formula & symmetry & system & experiment & method & result \\
\hline
CaMnSi & P4/nmm & uniaxial strain ∥ [001]: -0.75% & unstrained CaMnSi (P4/nmm): a = 4.178, c = 7.158 Å (diffraction) & DFT-PBE & unit-cell parameter a 3.946 Å; c 7.682 Å; calculated density 3.418 g/cm³; mean NN distance 2.603 Å; smallest first-neighbour distance of manganese 2.397 Å; largest Mn–ligand distance in the first coordination shell 2.397 Å \\
Ta2NbVO10 & Pm & +1% uniaxial strain along [100] & - & DFT-r2SCAN & unit-cell parameter a 3.961 Å; length of lattice vector b 3.777 Å; c 12.67 Å; calculated density 5.833 g/cm³; mean NN distance 1.829 Å; smallest first-neighbour distance of vanadium 1.599 Å \\
V6Cu2CO & P4/mmm & - & - & DFT-PBE & unit-cell parameter a 3.925 Å; c 7.834 Å; calculated density 6.338 g/cm³; mean NN distance 2.122 Å; smallest first-neighbour distance of oxygen 1.959 Å; largest O–ligand distance in the first coordination shell 1.963 Å \\
GeSiCSn & Cm & - & - & DFT-r2SCAN & unit-cell parameter a 13.50 Å; length of lattice vector b 3.124 Å; c 7.163 Å; calculated density 5.239 g/cm³; mean NN distance 2.089 Å; ∠(a, c) of the conventional cell 103.7 degrees \\
Mo (molybdenum) & P6₃/mmc & under an applied pressure of 6 GPa & Mo (cubic, Im-3m) at ambient pressure: density 10.2 g/cm³ & DFT-PBEsol & unit-cell parameter a 2.711 Å; c 4.784 Å; calculated density 10.46 g/cm³; mean NN distance 2.711 Å; average Mo-site bond length (12 nearest neighbors) 2.785 Å \\
La2PbSnO6 & R-3 & -1.2% uniaxial strain along [11-20] & - & DFT-PBE & unit-cell parameter a 6.231 Å; c 14.87 Å; calculated density 7.039 g/cm³; mean NN distance 2.200 Å; smallest first-neighbour distance of lanthanum 2.349 Å; largest La–ligand distance in the first coordination shell 2.621 Å \\
Ba₂ZrTiO₆ & Fm3̄m & - & - & DFT-PBEsol & unit-cell parameter a 8.142 Å; calculated density 6.273 g/cm³; mean NN distance 2.169 Å; smallest first-neighbour distance of zirconium 2.095 Å; largest Zr–ligand distance in the first coordination shell 2.095 Å \\
TaVO₅ & P2₁/m & uniaxial strain ∥ [100]: -3% & - & DFT-r2SCAN & unit-cell parameter a 3.799 Å; length of lattice vector b 3.735 Å; c 12.46 Å; calculated density 5.858 g/cm³; mean NN distance 1.810 Å; smallest first-neighbour distance of tantalum 1.899 Å \\
Hf2NbTiO8 & P-42m & +0.75% biaxial strain in the (001) plane & - & DFT-PBEsol & unit-cell parameter a 5.071 Å \\
FePt₃Ni₂ & P2/m & under biaxial strain of +0.8% in the (001) plane & - & DFT-PBEsol & unit-cell parameter a 7.794 Å; length of lattice vector b 2.699 Å; c 8.014 Å; calculated density 15.95 g/cm³; mean NN distance 2.616 Å; smallest first-neighbour distance of platinum 2.610 Å \\
ordered Sn₀.₅Ge₀.₅O & Cmc2₁ & under an applied pressure of 3 GPa & - & rev-vdW-DF2 & unit-cell parameter a 4.605 Å; length of lattice vector b 4.827 Å; c 10.93 Å; calculated density 6.106 g/cm³; mean NN distance 1.989 Å; smallest first-neighbour distance of tin 2.161 Å \\
Cs₂KCo₂F₉ & P6₃/mmc & - & - & PBE+U & unit-cell parameter a 6.216 Å; c 15.11 Å \\